Calculated properties

1. tetragonal Al2 Sc1 Si1 in I-4m2, neutral vacant Al site (VAl) (site 2 of 2), 36 atoms per supercell, pure elements as reference: hybrid DFT (HSE06) (remark: doubtful: it includes the strain energy of another functional's geometry) ΔE_f 2.01 eV
2. orthorhombic As1 S6 Sb3 in Pmc21, two-dimensional crystal, 1 ML: DFT (LDA) (remark: doubtful) ionization potential 5.85 eV
3. HgInPSe in R3m, (11-20) surface, 8.4 Å film: WC (remark: doubtful: it includes the strain energy of another functional's geometry) surface energy 0.47 J m⁻²
4. trigonal Br6 Cr1 Mg1 Rb1 in P312, (11-20) slab, 13.3 Å thick: DFT-PBEsol CBM depth below vacuum 5.25 eV
5. tetragonal Ge1 Hf2 in I4/mcm, substitutional K impurity at the Hf site (KHf), on 1 of 16 sublattice sites: DFT-PBEsol ΔE_sub 5.12 eV
6. tetragonal Ce2 Cu2 In1 in P4/mbm: hybrid DFT (HSE06) (remark: doubtful: the average over energy may be far from the value at the Fermi level itself, and can even change the other way) density of electronic states g(E) within roughly 0.4 eV on either side of the Fermi level 1.347 states/eV per atom
7. cubic Al1 Mg1 Nb1 Ru1 in F-43m, neutral Al-on-Nb antisite defect (AlNb), 32 atoms per supercell, pure elements as reference: DFT-PBEsol ΔE_f 0.67 eV
8. WMoGe2Si2 in P4/mmm, neutral Mo vacancy, 24-atom cell, from the pure elements: DFT (r2SCAN) ΔE_f 3.05 eV
9. trigonal Mg8 Nb1 O18 Ta3 in P3: hybrid DFT (HSE06) calculated bandgap 5.69 eV
10. monoclinic Ba2 Ga1 Li1 S4 in P21/m: hybrid DFT (HSE06) calculated widest DOS gap near the Fermi level E_F 3.106 eV, calculated occupied-unoccupied gap 3.106 eV [observed: band gap = 3.54 eV (diffuse reflectance)]
11. MgRhSi2 in Cmcm, (010) surface, 13.4 Å film: hybrid DFT (HSE06) calculated bandgap 0.00 eV
12. tetragonal Co4 Ni1 in I4/m: PET-OMat-S (machine-learned potential) volume per atom 10.8 Å³ per atom